DFT results

Q: What does DFT-r2SCAN give for Zr2CoGe [P2_1/m, no. 11] ((010)-plane biaxial strain: +1%, cell clamped out of plane)?
A: The average nearest-neighbor distance ⟨dNN⟩ is 2.559 angstrom, the smallest first-neighbour distance of zirconium is 2.623 angstrom and the longest Zr bond length in the first coordination shell is 3.079 angstrom.

Q: What does DFT-PBEsol give for K2HgSiTe4 [P4_2/mcm, no. 132] (P-42m-type order, 0% pairs of dissimilar atoms)?
A: The E_f is -0.46 eV atom⁻¹.

Q: What does DFT-PBEsol give for Mg4Zn4S7Se [P3m1, no. 156] (-3% (10-10) biaxial strain)?
A: The E_strained − E_unstrained is 13.05 meV atom⁻¹ and the mean biaxial stress (tension positive) is -3.205 GPa.

Task: estimate the DFT-HSE06 result for NaLiTa2S4 [P-3m1, no. 164].
Answer: cell volume per atom 16.5 Å³/atom

Q: What does DFT (LDA) give for Cd3GeS3Te [Amm2, no. 38]?
A: The reciprocal of the direction-averaged inverse hole effective mass is 0.659 m₀.

Q: What does rev-vdW-DF2 give for ZrPtS3Se [Pm]?
A: The onset energy of strong light absorption (abs. coeff. 10/μm) is 1.329 eV, the spectral reflectance at 589 nm is 42.73 %, the index of refraction at 589 nm is 3.671, the extinction coefficient at 589 nm is 1.955, the index of refraction at 193 nm is 1.636 and the extinction coefficient at 193 nm is 1.728.

Task: estimate the DFT-HSE06 result for neodymium cuprate [I4/mmm, no. 139].
Answer: largest atomic spin magnetic moment 2.790 μ_B
Experiment gives it an ordered moment of 1.3 μB (for Nd, 0.4 K, neutron diffraction).

Q: What does LAK give for Ti2Ta5 [R-3m, no. 166]?
A: The DOS near EF (about ±0.2 eV) is 1.529 states/eV per atom.

Q: What does PBEsol+DMFT give for Ti2Nb2C3 [R-3m]?
A: The maximum dynamically screened moment of a d shell in the paramagnetic state is 0.114 μ_B, the maximum instantaneous local moment of a d shell is 1.656 μ_B and the mass enhancement m*/m is 1.117.

Q: What does DFT (LDA) give for FeNi2B [Pnma] (+1.5% biaxial strain in the (001) plane, other dimensions held)?
A: The net magnetic moment μ is 0.68 μB per atom.

Q: What does PET-OMAD-S (machine-learned potential) give for CdScPS [R3m, no. 160] (keeping the CdInPS lattice)?
A: The Voigt–Reuss–Hill shear modulus is 10.82 GPa, the E_VRH is 30.72 GPa, the elastic stiffness constant C11 is 78.71 GPa, the elastic stiffness constant C12 is 54.36 GPa, the elastic stiffness constant C13 is 52.92 GPa and the elastic stiffness constant C33 is 95.33 GPa.

Task: estimate the DFT-PBEsol result for YGa3Al2N6 [C222, no. 21].
Answer: cell volume per atom 12.0 Å³/atom

Q: What does PET-OMat-S (machine-learned potential) give for Au3Cu [P2_1/m, no. 11]?
A: The ΔE relative to Pmmn is -1.46 meV atom⁻¹.

Q: What does DFT-PBEsol give for Ge6SnSi3C6 [Pm, no. 6] (+1% (001) biaxial strain)?
A: The E_strained − E_unstrained is 2.950 meV atom⁻¹ and the mean biaxial stress (tension positive) is 3.407 GPa.

Q: What does PBEsol+DMFT give for rutile-type palladium(II) fluoride [P4_2/mnm, no. 136] (relaxed from the Pnnm structure)?
A: The maximum dynamically screened moment of a d shell in the paramagnetic state is 1.854 μ_B and the maximum instantaneous local moment of a d shell is 1.894 μ_B.

Task: estimate the DFT-PBEsol result for Zr2V4TaMoGe4 [I4mm, no. 107].
Answer: elastic stiffness constant C33 349.0 GPa, elastic stiffness constant C44 92.81 GPa, Poisson's ratio νH in the Hill approximation 0.342, aggregate compressional wave velocity VP 5.626 km/s, isotropic aggregate VS 2.757 km/s and θD^el 370.2 K

Q: What does DFT-HSE06 give for In2Ga2AlSb5 [C2, no. 5]?
A: The calculated band-gap energy is 0.74 eV.

Task: estimate the DFT-r2SCAN result for a nanosheet of BiSbSeTe2.
Answer: mean 2D Young's modulus 60.57 N/m

Q: What does SevenNet-0 (machine-learned potential) give for SrMg2Ti2O7 [P1]?
A: The E_f is -2.96 eV atom⁻¹.

Task: estimate the DFT-r2SCAN result for MgHg2Te3 [Imm2, no. 44].
Answer: E_f -0.47 eV atom⁻¹

Q: What does DFT-HSE06 give for LiLu2NbO6 [P2_1/c, no. 14] (+1.6% (010) biaxial strain)?
A: The effective mass of electrons is 1.35 m₀.

Task: estimate the SOGGA result for RbKNaAgF6 [F-43m, no. 216] (keeping the RbKNaCuF6 lattice).
Answer: DOS near EF (about ±0.2 eV) 0.872 states/eV per atom

Q: What does PET-OMat-S (machine-learned potential) give for Ta3NbO10 [Cm, no. 8] (under 8 GPa pressure)?
A: The cell volume per atom is 13.7 Å³/atom.

Q: What does r2SCAN0 give for AlGeTaO6 [P4_2nm, no. 102] (+3% uniaxial strain parallel to [001])?
A: The calculated band-gap energy is 4.68 eV.